Calculated properties

Crystal  Symmetry  Case  measured  Method  Remark  Result
Al4N3P  Pm  -  -  PET-OMAD-S (machine-learned potential)  -  enthalpy of formation -1.0 eV per atom
lanthanum vanadate (LaVO4)  I41/a  pressure: 1.5 GPa  LaVO4 (P21/c) at ambient pressure: volume 13.90 Å³/atom (293 K, diffraction)  SCAN+rVV10  -  mean atomic volume 13 Å3/atom
CaAg3Ga2  Cmmm  +2% equibiaxial strain in (001)  -  r2SCAN meta-GGA  doubtful  ΔE vs. the undeformed cell 6.109 meV per atom
Ga3AlPN3  Pm  -  -  MACE-MPA-0 (machine-learned potential)  -  mean atomic volume 13 Å3/atom